formula, symmetry, experiment, functional, result
monoclinic NbNCl2, P2_1/m, -, HSE06, calculated least direct gap 3.20 eV
CaGa2Se4, I422, -, r²SCAN+rVV10, formation energy -1.1 eV per atom
VPt6Be, Fm-3m, -, r²SCAN, largest atomic moment 1.27 μB; magnetisation 0.07 T; size of the spin polarisation at Fermi level 28 %; lead of parallel spins over the best other order 52 meV per magnetic atom
rhombohedral Sr4Ag2C6Se5, R32, -, r²SCAN+rVV10, formation energy -1.1 eV per atom
orthorhombic MnFe2O2F4, Pbcn, -, r²SCAN+U+rVV10, volume 11 Å³ per atom
tetragonal Mn3CrO4, P-42m, -, r²SCAN+U, largest atomic moment 4.05 μB; magnetisation 0.12 T; lead of parallel spins over the best other order -155 meV per magnetic atom
hexagonal AcCuSn, P-6m2, -, r²SCAN, formation energy -0.6 eV per atom
P, R-3m, "P (orthorhombic A17 black phosphorus, Cmce): highest zone-centre phonon = 467 cm⁻¹ (Raman)", "r²SCAN+rVV10, harmonic", "lowest optical phonon at Γ (negative if imaginary) by r2SCAN 50 cm⁻¹; highest phonon at Γ without the LO shift by r2SCAN 449 cm⁻¹; lowest phonon among the waves that double the cell (negative if imaginary) by r2SCAN 24 cm⁻¹; most imaginary phonon (negative, or 0 if there is none) by r2SCAN 0 cm⁻¹; top of the phonon spectrum by r2SCAN 451 cm⁻¹; mean phonon frequency by r2SCAN 259 cm⁻¹"